Simulation summary

1. D022 VAl₃: PBEsol+DMFT largest lasting moment of a d shell in the paramagnet 0.157 μB, largest instantaneous moment of a d shell 1.845 μB, mass enhancement of the quasiparticles 1.253
2. orthorhombic CdSnO₃ (100) surface, 5.6 Å film: LDA (remark: doubtful: it includes the strain energy of another functional's geometry) surface energy 1.29 J/m²
3. zircon ScVO₄, Pb_Sc, 25% Pb: mBJ calculated widest gap near the Fermi level 1.634 eV, calculated gap between filled and empty levels 0.145 eV [experimental value: undoped ScVO4 (I41/amd): optical gap = 3.49 eV (77 K, lowest band of the luminescence excitation spectrum)]
4. V4Cr3 [Cm]: r²SCAN+rVV10 density of states within about 0.2 eV of the Fermi level 0.972 states/eV per atom